Simulation summary

alpha-Si3N4 (space group P31c) / MACE-MPA-0 (machine-learned potential) / volume per atom: 11 Å3/atom; vs experiment: volume 10.49 Å³/atom (diffraction)
La6O2Sn3 (space group I4/mmm) / r²SCAN / volume per atom: 29 Å3/atom
In2MgN4Si (space group I-42m), biaxially strained by +0.8% in the (001) plane / MACE-MPA-0+D3(BJ) (machine-learned potential) / strain energy Es: 0.817 meV/atom / average in-plane normal stress (+ tensile, − compressive): 1.253 GPa
Y4Co2Sn5 (space group C2/m), -1% biaxial strain in the (010) plane / HSE / computed energy gap: 0.0 eV